Calculated properties

HfZrO4 (space group I41/a) by PBEsol -> average ε_∞ 5.366, static refractive index n(0) averaged over directions 2.316, birefringence (n_e − n_o) -0.115
RbNa3H4 (space group Pm-3m) by PBE -> average ε_∞ 3.155, static refractive index n(0) averaged over directions 1.776, birefringence (n_e − n_o) 0.000
SrTiO3 (space group P4mm) by PBE -> average ε_∞ 6.002, static refractive index n(0) averaged over directions 2.450 [measured: SrTiO3 (cubic, Pm-3m): refractive index = 2.41 (298 K); SrTiO3 (perovskite, Pm-3m): electronic permittivity = 5.2]
Hf2ZrTiO8 (space group I-4) by PBE -> average ε_∞ 5.521, static refractive index n(0) averaged over directions 2.350, birefringence (n_e − n_o) -0.140
NaO (space group P-62m) by PBEsol -> average ε_∞ 2.506, static refractive index n(0) averaged over directions 1.583
K2Ag4Cl4IBr (space group Pm) by PBEsol -> average ε_∞ 3.530, static refractive index n(0) averaged over directions 1.879
gahnite (Al2ZnO4) by PBE -> average ε_∞ 3.455, static refractive index n(0) averaged over directions 1.859, birefringence (n_e − n_o) 0.000 [measured: refractive index = 1.79 (spinel, at 589 nm, mineral gahnite)]
Ba2ZrTiO6 (space group Fm-3m) by PBE -> average ε_∞ 5.638, static refractive index n(0) averaged over directions 2.374, birefringence (n_e − n_o) 0.000
InGa3Al2P6 (space group C2) by r2SCAN+D3(BJ)-ATM -> average ε_∞ 8.725, static refractive index n(0) averaged over directions 2.954
Sr4SeS3 (space group Pm-3m) by PBEsol -> average ε_∞ 5.004, static refractive index n(0) averaged over directions 2.237, birefringence (n_e − n_o) 0.000
Al4P2AsSb (space group Pmm2) by PBEsol (remark: doubtful) -> average ε_∞ 9.653, static refractive index n(0) averaged over directions 3.107
Mg2TeSe (space group P-4m2) by PBE -> average ε_∞ 5.145, static refractive index n(0) averaged over directions 2.268
RbO3Cl (space group R3m) by PBE -> average ε_∞ 2.297, static refractive index n(0) averaged over directions 1.516, birefringence (n_e − n_o) -0.119 [measured: refractive index = 1.572 (at 589 nm, in the basal plane)]
Th4O4SeS3 (space group I4mm) by PBEsol (remark: doubtful) -> average ε_∞ 7.823, static refractive index n(0) averaged over directions 2.797
Al4PSbAs2 (space group Pm) by PBEsol (remark: doubtful) -> average ε_∞ 10.04, static refractive index n(0) averaged over directions 3.168
V4Co4SnSi3 (space group P-43m) by PBE (remark: doubtful) -> average ε_∞ 29.71, static refractive index n(0) averaged over directions 5.450
Ca4Cl5F3 (space group P-43m) by PBEsol -> average ε_∞ 2.917, static refractive index n(0) averaged over directions 1.708, birefringence (n_e − n_o) 0.000
rock-salt SrSe by PBEsol -> average ε_∞ 5.413, static refractive index n(0) averaged over directions 2.326, birefringence (n_e − n_o) 0.000 [measured: electronic permittivity = 4.8 (rock-salt), refractive index = 2.22 (at 589 nm)]
ScInAl2N4 (space group Pm) by PBE -> average ε_∞ 5.915
Sc2AlGaO6 (space group R3) by PBEsol -> average ε_∞ 4.414, static refractive index n(0) averaged over directions 2.101, birefringence (n_e − n_o) -0.060
Cd4HgS5 (space group I-4m2) by PBE (remark: doubtful) -> average ε_∞ 7.428, static refractive index n(0) averaged over directions 2.725
alpha-quartz GeO2 (space group P3121) by PBEsol -> average ε_∞ 3.176 [measured: GeO2 (P42/mnm): electronic permittivity = 4.4 (along c)]
Na4ZnCdS4 (space group I222) by PBEsol -> average ε_∞ 4.489, static refractive index n(0) averaged over directions 2.119
NaLiCO3 (space group C2/m) by PBEsol -> average ε_∞ 2.430, static refractive index n(0) averaged over directions 1.559